Computed values

Crystal, Symmetry, Case, Method, Cell volume per atom [Å3/atom], measured
BaSnO2, #14, -, r²SCAN, 19.8, -
LiRh4Al3, #229, -, r²SCAN, 12.9, -
MgNb8O14, #55, -, r²SCAN, 11.8, -
LiNdGeO4, Pbcn, -, r²SCAN, 11.8, volume 11.72 Å³/atom (diffraction)
LiPdAu2O4, P2/m, no spin, r²SCAN, 12.0, -
Rh7Sn3, C2/m, -, r²SCAN, 15.5, -
Ti12Ga8ON3, R32, no spin, r²SCAN, 13.3, -
NaBa7Sr8(O2)16, #1, -, r2SCAN0, 15.3, -
CuPt5S8, #216, -, r²SCAN, 17.8, -
KMg3Ga8, #156, -, r²SCAN, 19.8, -
Ba2AlCr2F11, P32, -, r2SCAN+U, 14.0, -
zircon-type HfSiO4, -, -, r²SCAN, 10.8, volume 10.73 Å³/atom (diffraction)
Zr2N2S, P-3m1, -, r2SCAN+rVV10, 14.5, volume 14.43 Å³/atom (diffraction)
Gd5Y3O12, C2/c, -, r²SCAN, 15.4, -
MnGeO4, #109, -, r2SCAN+U, 9.3, -
CuGa7Si8O28, #1, -, r²SCAN, 10.9, -
HfZrSb, #62, -, r²SCAN, 22.3, -
AgHg2BSe4, #121, -, r2SCAN+rVV10, 23.8, -
Gd2RhSi3, #191, -, r²SCAN, 19.6, -
La2Zn5Pb, #63, -, r²SCAN, 21.9, "volume 21.98 Å³/atom (200 K, diffraction)"
Pr2Zn2I, #187, -, r2SCAN+rVV10, 27.2, -
Sr11Sb10, #71, -, r²SCAN, 34.6, "Sr11Sb10 (I4/mmm): volume 33.36 Å³/atom (130 K, diffraction)"
ZrSi2-type HfSi2, -, -, r²SCAN, 16.2, volume 16.23 Å³/atom (diffraction)
SmNiIr, #74, -, r²SCAN, 16.9, -
Ba4YCuW2O12, #166, -, r²SCAN, 14.4, -
CsAg, #221, -, r²SCAN, 43.6, -
SrGeSe2, Pmc21, -, HSE06+D3, 24.5, -
ordered In0.5Ga0.5Te, #186, -, r²SCAN, 34.6, -
Co, Im-3m, -, r²SCAN, 11.0, Co (Fm-3m): volume 11.17 Å³/atom (diffraction)
ScTi3N4, #12, -, r²SCAN, 9.9, -
Li2B2Se5, #15, -, r2SCAN+rVV10, 18.3, volume 18.25 Å³/atom (diffraction)
Ni4SiP, #62, -, r²SCAN, 10.9, -